DFT results

InSbTe3 (space group R3m, no. 160) was studied in vdW-DF2 (remark: doubtful: it includes the strain energy of another functional's geometry), where its formation energy equals 0.01 eV/atom.

ordered W0.4Mo0.6 (space group C2/m, no. 12) was studied in PET-OMat-S (machine-learned potential), where its volume equals 15.9 Å³/atom.

In2GaAl2P5 (space group Cm) was studied in WC, where its hole mass (harmonic mean over directions) equals 0.252 m_e.

Within PBE+D3(BJ), an atomically thin sheet of 4H-stannic sulfide (space group P6_3mc, no. 186) (1 layer) is found to have a cleavage energy of 0.31 J/m2.

ordered In0.5Ga0.5N (space group R-3m, no. 166) was studied in DFT-LDA, where its computed band gap equals 0.16 eV. In experiments on In0.5Ga0.5N (alloy, wurtzite, P63mc), the band gap is 1.75 eV (film, 295 K, optical absorption).

Within r²SCAN+D3(BJ), the point defect Se_S (next to 1 Mo and 2 Ta) in MoS4Ta (space group Pmmn, no. 59) (1 in 16) is found to have a substitution energy of 0.52 eV.

The point defect Vac_Cs^× in rhombohedral cesium triiodogermanate (45-atom cell, from the pure elements) was studied in r²SCAN+rVV10 (remark: doubtful: it includes the strain energy of another functional's geometry), where its formation energy equals 4.28 eV.

ordered Si0.5Ge0.5 (space group C2/m, no. 12) (under -1% of biaxial strain in the (11-20) plane ({110} on the underlying cubic axes)) was studied in DFT (PBEsol), where its lattice constant a equals 6.721 Å, its lattice constant b equals 3.959 Å and its lattice constant c equals 6.713 Å.

Within DFT-LDA, the (10-10) surface of Hf3CN2 (space group P-3m1) (11.0 Å film) is found to have a surface energy of 3.31 J/m2.

The (110) facet of HfO4Sn (space group I4_1md, no. 109) (9.7 Å film) was studied in revTPSS, where its ionization potential equals 7.80 eV.

Within DFT (PBE), As6GaIn5 (space group Cm, no. 8) is found to have a volume of 28.6 Å³/atom.

Within PBE+D3(BJ), the point defect As_Se in TaSe2 (tantalum(IV) selenide) (space group P6_3/mmc, no. 194) (1 in 16) is found to have a lattice constant a of 3.424 Å, a lattice constant c of 12.58 Å, a mean distance from the doped site to its 3 nearest neighbours of 2.577 Å and a change in volume per atom of -0.535 %.

The (001) facet of GeNiTi (space group Pnma, no. 62) (10.6 Å film) was studied in vdW-DF-C09 (remark: doubtful: it includes the strain energy of another functional's geometry), where its surface energy equals 2.88 J/m2.

Within DFT (PBE), the (110) facet of MgP2Sn (space group I-42d, no. 122) (4.2 Å film) is found to have a computed band gap of 1.55 eV.

Within DFT (PBEsol), a neutral Mo vacancy (site 2 of 2) in Ta2Mo2SSe7 (space group P3m1) (36-atom cell, from the pure elements) (remark: doubtful: it includes the strain energy of another functional's geometry) is found to have a formation energy of 5.33 eV.

Within DFT (PBE), the point defect Cu_Pt in AlMg3Pt2 (space group Fd-3m, no. 227) (1 in 8) is found to have a density of states within about 0.4 eV of the Fermi level of 0.361 states/eV per atom.

Within r2SCAN meta-GGA, the point defect Al_i^× in dhcp aluminium (space group P6_3/mmc, no. 194) (36-atom cell, from the pure elements) (remark: doubtful) is found to have a formation energy of 3.79 eV.

The (100) facet of CoLaSi (space group P4/nmm, no. 129) (8.0 Å film) was studied in MACE-MPA-0 (machine-learned potential), where its surface energy equals 1.10 J/m2.

Within PBE+D3, an atomically thin sheet of CaHBr (calcium hydride bromide) (space group P4/nmm, no. 129) (2 layers) is found to have a computed smallest direct gap of 4.236 eV.

Within WC, NaLiTaNbO6 (space group R3) is found to have an electron effective mass of 1.01 m_e.

Within DFT (PBEsol), the point defect Al_Ga^× (site 4 of 6) in Al2Ga9InN12 (space group Cm, no. 8) (24-atom cell) is found to have a mean outward shift of the defect site's first shell of neighbours of -0.046 Å and a largest shift of a host atom of 0.053 Å.

Within DFT (PBEsol), the (11-20) surface of InGa4Sb5 (space group R3m) (8.8 Å film) is found to have an ionization potential of 4.56 eV.

Within MACE-MPA-0 (machine-learned potential), Li2AuAlAs2 (space group R3m) is found to have a formation energy of -0.44 eV/atom.

Within DFT-LDA, the point defect Vac_Ta^× in ordered Ta0.5Nb0.5N (space group P-6m2, no. 187) (36-atom cell) is found to have a density of states within about 0.4 eV of the Fermi level of 0.194 states/eV per atom.